Calculated properties

Crystal	Symmetry	Case	measured	Functional	Bulk modulus [GPa]
argutite (germanium dioxide)	-	at p = 12 GPa	GeO2 (argutite, P42/mnm) at ambient pressure: bulk modulus = 258 GPa (isothermal)	GGA-PBEsol	291
Ta₃TiC₄	No. 123	-	-	GGA-PBEsol	326
cubic BAs	F-43m	at 9 GPa	BAs (zinc blende, F-43m) at ambient pressure: bulk modulus = 148 GPa	GGA-PBEsol	177
body-centered cubic sodium	-	-	bulk modulus = 6.8 GPa (experimental value quoted from Kittel's table)	GGA-PBE	8
AlAg₃	No. 221	-	-	GGA-PBEsol	119
CsRb₂I₃	No. 164	-	-	GGA-PBEsol	13
Ir₃Cu	No. 187	-	-	r²SCAN	306
ZrSiO4	I41/amd	at 5 GPa	ZrSiO4 (zircon, I41/amd) at ambient pressure: bulk modulus = 227.9 GPa (single crystal, 298 K, adiabatic, nonmetamict)	GGA-PBEsol	245
WVSi₄	No. 123	-	-	GGA-PBEsol	209
RhGa	P213	-	-	GGA-PBEsol	196
NiCuAl	P3m1	-	-	LDA	168
ordered CaTe₀.₇₅Se₀.₂₅	No. 221	-	-	GGA-PBEsol	43
Ag₃Pt	No. 221	-	-	GGA-PBEsol	153
Sr₃MgO₄	No. 221	-	-	rigid-ion Morse (force field)	84
HfTi₂N₃	No. 139	-	-	PET-OMAD-S (machine-learned potential)	249
HfNi₂Si₂	No. 139	-	-	GGA-PBEsol	191
BaSe3	P-421m	-	-	PET-OMAD-S (machine-learned potential)	35
rock-salt indium nitride	-	-	bulk modulus = 163 GPa (rock-salt, high-pressure phase, zero-pressure value, energy-dispersive XRD)	GGA-PBEsol	179
LiTlSe₂	No. 122	-	-	PET-OMAD-S (machine-learned potential)	30
NiAgCu₂	No. 139	-	-	GGA-PBEsol	166
NbVC	No. 156	-	-	PET-OMAD-S (machine-learned potential)	204
CdO (cadmium oxide)	No. 225	-	bulk modulus = 148 GPa (monteponite, isothermal)	LDA	163
B1 strontium sulfide	-	-	bulk modulus = 58 GPa (powder)	LDA	59
Hf₃GeO₈	No. 71	-	-	GGA-PBEsol	224